First-principles data

Ba2SrZr3O9 (Cmmm), at 5 GPa by DFT-r2SCAN -> volume 14.3 Å³/atom
La3ScGe3 (P-6m2), at 3 GPa by SevenNet-l3i5 (machine-learned potential) (remark: doubtful: it relaxed to a cell whose proportions differ from the given one's by over 8%) -> volume 26.4 Å³/atom
ordered InP<sub>0.75</sub>As<sub>0.25</sub> (Cm) by DFT-PBEsol -> volume 26.1 Å³/atom
ordered Mg<sub>0.5</sub>Hg<sub>0.5</sub>Se (P3m1) by DFT-PBEsol -> volume 27.6 Å³/atom
PbTiO<sub>2</sub>S (P4/mmm) by DFT-PBEsol -> volume 15.1 Å³/atom
KMoS<sub>2</sub> (P-1), uniaxially strained by +2% along [100] by SevenNet-l3i5 (machine-learned potential) -> volume 19.9 Å³/atom
LiPtCdGa (F-43m) by PET-OMAD-S (machine-learned potential) -> volume 15.4 Å³/atom
Ba<sub>3</sub>Nb<sub>2</sub>SnO<sub>9</sub> (P4/mmm), at p = 4 GPa by DFT-r2SCAN -> volume 13.6 Å³/atom
Bi<sub>2</sub>O<sub>2</sub>Se (I4/mmm) by SevenNet-0 (machine-learned potential) -> volume 19.1 Å³/atom; vs expt.: volume = 18.49 Å³/atom (diffraction)
LuIn<sub>2</sub>Ga (P4/mmm), uniaxially strained by -0.8% along [100] by DFT-PBEsol -> volume 21.4 Å³/atom
Mg<sub>2</sub>CdO<sub>3</sub> (Immm), (001) in-plane biaxial strain of -1.5% by optB88-vdW -> volume 10.9 Å³/atom
Hf<sub>2</sub>NbTi<sub>3</sub>C<sub>6</sub> (C2/m), (001) in-plane biaxial strain of -1.2% by DFT-PBE -> volume 11.0 Å³/atom
Ga4Sb3P (P-43m) by DFT-PBEsol -> volume 26.2 Å³/atom
ordered Cd<sub>0.25</sub>Zn<sub>0.75</sub>S<sub>0.75</sub>Se<sub>0.25</sub> (R3m), uniaxially strained by -0.5% along [0001] by Stillinger-Weber (force field) -> volume 21.8 Å³/atom
Cs<sub>2</sub>AuCl<sub>4</sub> (I4/mmm) by SevenNet-l3i5 (machine-learned potential) -> volume 34.6 Å³/atom
SrMgF4 (P4/mmm) by PET-OMat-S (machine-learned potential) -> volume 13.5 Å³/atom; vs expt.: SrMgF4 (P21): volume = 13.31 Å³/atom (298 K, diffraction)